LDA gives trigonal In₃AlP₂As₂ [P3m1] (ε_[1-100] = -1.5%, uniaxial) a volume of 24.7 Å³ per atom. r2SCAN gives orthorhombic Na₂AgBr₃ [Immm] a density of 4.267 g/cm³, a mean distance to the nearest neighbour of 2.924 Å, a lattice constant a of 4.181 Å, a lattice constant b of 5.887 Å, a lattice constant c of 12.45 Å and a mean distance from the Br site to its 6 nearest neighbours of 2.945 Å. In the lab, CdTi (P4/nmm) shows a volume of 18.88 Å³/atom (diffraction). r2SCAN predicts that hexagonal CdTi [P-6m2] has a volume of 19.1 Å³ per atom. PBEsol gives monoclinic YScZn₄ [C2/m] a density of 6.222 g/cm³, a mean distance to the nearest neighbour of 2.719 Å, a lattice constant a of 11.29 Å, a lattice constant b of 3.109 Å, a lattice constant c of 6.256 Å and a β of the conventional cell of 106.0 °.